Simulation summary

lithium borocarbide [P6_3/mmc]
functional: PBEsol
calculated electronic band gap: 0.8 eV

AlGa4InAs6 [P3m1], ε_[0001] = -1%, uniaxial
functional: PBEsol
remark: doubtful: the gap is so narrow that the bands may be inverted
harmonic average of the effective mass of holes over crystal directions: 0.091 m_0

ScInO3 [P6_3/mmc]
functional: r²SCAN+rVV10
calculated electronic band gap: 2.9 eV

lanthanum yttrium oxide [P3m1]
functional: PBEsol
average volume per atom: 15 Å³ per atom

TaVO4 [Pnc2]
functional: PBEsol
average volume per atom: 11 Å³ per atom

ordered MnS0.5Te0.5 [Pm], ε_[100] = +1.5%, uniaxial
functional: PBEsol
maximum local spin moment: 3.522 μ_B
strain-induced change in total energy: 0.759 meV/atom
applied uniaxial stress (σ > 0 for tension): 0.694 GPa

PtHfS2Se2 [P2/m]
functional: HSE03
calculated electronic band gap: 0.9 eV

Hf2TaC3 [I4/mmm]
functional: WC
DOS near E_F (about ±0.2 eV): 0.220 states/eV per atom

orthorhombic tin(II) selenide [Pnma]
functional: r²SCAN+rVV10
average volume per atom: 27 Å³ per atom
experimental value: SnSe (Fm-3m): volume 27.27 Å³/atom (diffraction)

PtSi4 [P4/nbm], uniaxial strain ∥ [100]: -4.5%, transverse dimensions constant
functional: PBE
calculated electronic band gap: 0.0 eV

HfSi3O8 [Fmm2], at a pressure of 6 GPa
functional: PBEsol
average volume per atom: 19 Å³ per atom

NbInSr2O6 [P4/mmm]
functional: PBEsol
average volume per atom: 14 Å³ per atom
experimental value: NbInSr2O6 (P21/c): volume 13.36 Å³/atom (diffraction)